Formula, Space group, System, measured, Theory, Remark, Result
MnBaGe, P4/nmm, -, -, WC, -, net moment 0.76 μB/atom
Al3NiRu2, P-3m1, 5 GPa, -, HSE12s, -, lowest optical phonon at the zone centre (negative if imaginary) 217.5 cm⁻¹
Ti2Se3, R-3c, biaxially strained by +1% in the (0001) plane, -, OFR2, -, "density of states within about 0.2 eV of the Fermi level 0.688 states/eV per atom; energy relative to the unstrained cell 1.149 meV/atom; mean in-plane stress, positive in tension 1.100 GPa"
VW3C2Si2, P3m1, -, -, MS0, -, volume 12.3 Å³/atom
SnAgLi2, F-43m, -, volume 17.58 Å³/atom (diffraction), r²SCAN, -, volume 17.5 Å³/atom
Sb3AlPAs3, R3m, -, -, GGA-PBEsol, -, density 4.634 g/cm³; mean distance to the nearest neighbour 2.580 Å; lattice constant a 3.899 Å; mean distance from the Sb site to its 4 nearest neighbours 2.835 Å
Ca2SeS, R-3m, -, -, GGA-PBEsol, -, static permittivity 11.9
In2Al3AsBi4, R3m, -, -, PET-OMAD-S (machine-learned potential), -, volume 32.3 Å³/atom
ZnCd3Te4, R3m, -, -, DFT-LDA, doubtful: it includes the strain energy of another functional's geometry, energy of formation -0.34 eV/atom
Cu2Be, I4/mmm, -, -, GGA-PBEsol, -, bulk modulus 161 GPa
InGa3NSb3, P3m1, -, -, GGA-PBEsol, without LO-TO splitting, top optical phonon 576 cm-1
Mg3Sc2Fe, P4/mmm, -, -, r²SCAN-L, -, volume 19.9 Å³/atom
Zn2Mg3Te5, I-4m2, -, -, DFT-LDA, -, volume 30.7 Å³/atom
Pt2NiAl3, R3m, -, -, GGA-PBEsol, -, elastic constant C33 203.2 GPa; elastic constant C44 26.25 GPa; Poisson's ratio (Hill average) 0.434; longitudinal speed of sound in a polycrystal 4.395 km/s; transverse speed of sound in a polycrystal 1.503 km/s; elastic Debye temperature 200.6 K
B3N2P, Imm2, biaxially strained by -1.5% in the (100) plane, -, HSE, -, calculated band gap 1.75 eV
Zn3Pd2, P-3m1, -, -, r²SCAN, without LO-TO splitting, top optical phonon 219 cm-1